Simulation summary

CoFePt (Cmcm) by DFT-PBEsol → magnetization M 1.62 μB per atom
CoSbSc₄(010) surface (C2/c), 12.2 Å thin film by hybrid DFT (HSE06) → computed energy band gap 0.00 eV
B₂Ir₅Mg₂Ti (P4/mbm), Zr dopant on a Ti site, 1/4 substitution by DFT (r2SCAN) → length of lattice vector a 9.507 Å, lattice parameter c 2.960 Å, average of the 8 shortest interatomic distances from the doping site 2.682 Å, volume change per atom 1.504 %
ordered Mg₀.₂Cd₀.₈Te (R3m) by SG4 → directionally averaged hole effective mass (harmonic mean) 0.197 m_0
tetragonal OSn, 2D sheet, 2L by DFT (LDA) → computed energy band gap 0.81 eV; vs measured: OSn (P4/nmm): optical gap 4.2 eV (nanostructure, 1 layer, electron energy-loss onset)
BiF₆Rb(112̄0) surface (R3̄), 3.9 Å thin film by HISS → computed energy band gap 6.60 eV
Mg3Ge2 (P4/mbm) by hybrid DFT (HSE06) → computed energy band gap 0.00 eV
HgLi₂Se₄Si (I4̄2m) by DFT (LDA) → directionally averaged hole effective mass (harmonic mean) 1.394 m_0
Ga₂Mn₂Sn, (0001) thin film, with a thickness of about 15 Å, orientation given in the ordered crystal's own axes by WC → density of states within about 0.2 eV of the Fermi energy 0.701 states/eV per atom, spin polarization near the Fermi level -29.37 %, largest local spin magnetic moment μ_spin 2.776 μB
Cu₄GaY₅(110) surface (P4/mmm), 9.7 Å thin film by hybrid DFT (HSE06) → density of states within about 0.2 eV of the Fermi energy 0.651 states/eV per atom
ordered Ga₀.₂Al₀.₈P₀.₄Sb₀.₆(010) surface (Cm), 8.3 Å thin film by rev-vdW-DF2 → conduction band minimum below the vacuum level 4.30 eV
ordered Sn₀.₂Ge₀.₈Se₀.₆Te₀.₄ (P1), neutral antisite Ge on the Te sublattice (3-fold site), 30-atom supercell, referenced to the pure elements by PET-OMat-S (machine-learned potential) → ΔEf 1.24 eV
Br₂Cl₄K₂Ru(100) surface (I4/mmm), 10.4 Å thin film by DFT-PBEsol → magnetization M 0.22 μB per atom
Ca₂Ge₄NbPt₃ (C222), In dopant on a Ge site (site 3 of 3), 1/12 substitution by DFT-PBEsol → density of states within about 0.4 eV of the Fermi energy 0.478 states/eV per atom
Cr₂RuV₃(101) surface (P4/mmm), 8.3 Å thin film by hybrid DFT (HSE06) → density of states within about 0.2 eV of the Fermi energy 0.472 states/eV per atom
N₃ScZr₂, (101̄0) thin film, thickness ≈ 11 Å, indexed as {211} in the underlying cubic cell, O substituted for the outermost N by DFT-PBEsol → density of states within about 0.2 eV of the Fermi energy 0.365 states/eV per atom
Ag₆Ga₈In (R3̄), neutral Ga vacancy defect (9-fold site), 30-atom supercell, referenced to the pure elements by r²SCAN+D3(BJ) (remark: doubtful) → ΔEf 0.37 eV
AgInPtSc(110) surface (F4̄3m), 7.0 Å thin film by r²SCAN+SOC → vacuum work function 4.22 eV
rock-salt BaO (Fm3̄m), Si dopant on an O site, 1/27 substitution by hybrid DFT (HSE06) (remark: doubtful) → computed widest band gap in the vicinity of the Fermi level 1.094 eV, computed HOMO-LUMO gap 1.094 eV; vs measured: undoped BaO (cubic, Fm-3m): band gap 3.8 eV (300 K)
Pt₆ScZn (P4/mmm), Ag dopant on a Zn site, 1/4 substitution by BEEF-vdW → density of states within about 0.4 eV of the Fermi energy 0.804 states/eV per atom
As₂BaMgSn(100) surface (Cmc2₁), 6.8 Å thin film by DFT-PBEsol → mean NN distance 2.714 Å, extent of the slab's atomic coordinates along the surface normal 5.111 Å, separation of the closest pair of atoms 2.532 Å
Ir2Ni10Cu3Au (Pmmm) by SevenNet-l3i5 (machine-learned potential) → formation energy from the elements 0.07 eV per atom
Al₂C₃Nb₂Ti₃ (R3m), neutral C vacancy defect (site 2 of 3), 40-atom supercell, referenced to the pure elements by DFT-PBEsol → ΔEf 2.45 eV
BeNaP (P6̄m2) by DFT (LDA) → electron band mass 0.38 m_0
GeNi(001) surface (P4/nmm), 19.2 Å thin film by OFR2 → computed energy band gap 0.00 eV
ordered GaP₀.₇₅Sb₀.₂₅(010) surface (Cm), 5.9 Å thin film by DFT-PBEsol → E_surf 0.76 J/m^2
AgMgSc₄(101) surface (P4/mmm), 12.6 Å thin film by r²SCAN-L (remark: doubtful: it includes the strain energy of another functional's geometry) → E_surf 1.31 J/m^2
CuNiRu (P3m1), neutral Ni vacancy defect, 27-atom supercell, referenced to the pure elements by PET-OMat-S (machine-learned potential) → ΔEf 1.68 eV
CuRh₄Zn₃ (I4/mmm), neutral Zn vacancy defect (site 2 of 2), 32-atom supercell by SOGGA → density of states within about 0.4 eV of the Fermi energy 1.217 states/eV per atom
MoTe₂ (P6̄m2), As dopant on a Te site (site 2 of 3), 2.38% As doping by rVV10 (remark: doubtful: the moment doesn't fit the electron count, so bands are partly filled on this k-mesh) → total spin moment ms of the cell 0.775 μB, largest local spin magnetic moment μ_spin 0.098 μB
AgCl₃Mg (P2₁/m), neutral Ag vacancy defect, 40-atom supercell by TASK (remark: doubtful) → total spin moment ms of the cell 0.999 μB
Ca₂CdI₆ (P3̄1m) by r²SCAN+D3(BJ) → cell volume per atom 39.2 Å3/atom